Computed values

Calculations on orthorhombic AlBAsSb in Pmm2 (+0.5% biaxial strain in the (001) plane) with r2SCAN yield a volume per atom of 21.0 Å³/atom.

Calculations on tetragonal BaMoO4 with PET-OMat-S (machine-learned potential) yield a volume per atom of 17.4 Å³/atom. As measured, it has a volume of 16.67 Å³/atom (298 K, diffraction).

Calculations on MgZnSSe in R3m with PBEsol yield a volume per atom of 22.5 Å³/atom.

With vdW-DF3-opt1, we obtain for hexagonal Ti2CuPdGa2 in P-6m2 a volume per atom of 14.5 Å³/atom.

Calculations on rhombohedral InGaCdO4 in R3m with r2SCAN yield a volume per atom of 12.8 Å³/atom.

Calculations on BaIrF6 in R-3m (+0.75% biaxial strain in the (11-20) plane) with SevenNet-l3i5 (machine-learned potential) yield a volume per atom of 15.6 Å³/atom. Experimentally, unstrained BaIrF6 (R-3) has a volume of 14.38 Å³/atom (293 K, diffraction).

Calculations on rhombohedral PbSnTe2 in R3m (+2.4% uniaxial strain along [1-100]) with r²SCAN+rVV10 yield a volume per atom of 34.4 Å³/atom.

With rVV10, we obtain for rhombohedral ScGaZnO4 in R3m a volume per atom of 11.8 Å³/atom.

Calculations on SnMoS4 in R3m with optB88-vdW yield a volume per atom of 20.5 Å³/atom.

Calculations on tetragonal SrCa2Ga in P4mm with optPBE-vdW yield a volume per atom of 35.5 Å³/atom.

With PET-OMat-S (machine-learned potential), we obtain for Mn4Co4BiSb3 in P-43m a volume per atom of 16.7 Å³/atom.

Calculations on tetragonal Y3Rh2Ag in P4/mmm with r2SCAN yield a volume per atom of 21.3 Å³/atom.

With GAM, we obtain for rhombohedral Ge2SiC in R3m a volume per atom of 17.2 Å³/atom.

Calculations on tetragonal SnTe3 in P4/mmm with HSE06 yield a volume per atom of 31.8 Å³/atom.

With LDA, we obtain for monoclinic Ga2AlAsS3 in Cm a volume per atom of 21.4 Å³/atom.

Calculations on tetragonal TiSi3C4 in P-4m2 (at 16 GPa) with WC yield a volume per atom of 10.4 Å³/atom.

Calculations on LaScV2O8 in I-4m2 with r2SCAN yield a volume per atom of 13.5 Å³/atom.

With r2SCAN, we obtain for Al2NP in Pmn21 (at 3 GPa) a volume per atom of 14.3 Å³/atom.

With PET-OMat-S+D3(BJ) (machine-learned potential), we obtain for rhombohedral ordered ZnS0.5Se0.5 in R3m a volume per atom of 21.0 Å³/atom.

With r²SCAN+rVV10, we obtain for MoRu2Ni in P-6m2 a volume per atom of 13.3 Å³/atom.

Calculations on trigonal WVSe2Te2 in P3m1 with r²SCAN+rVV10 yield a volume per atom of 23.1 Å³/atom.

Calculations on monoclinic C2HgN2S2 in C2/m (at 1 GPa) with rVV10 yield a volume per atom of 18.7 Å³/atom. Experiment gives C2HgN2S2 (C2/m) at ambient pressure a volume of 20.12 Å³/atom (diffraction).

With PET-OMat-S (machine-learned potential), we obtain for cubic ordered Ta0.5Nb0.5V2 in F-43m a volume per atom of 15.2 Å³/atom.

Calculations on V3InO6 in R3 with r2SCAN yield a volume per atom of 10.7 Å³/atom.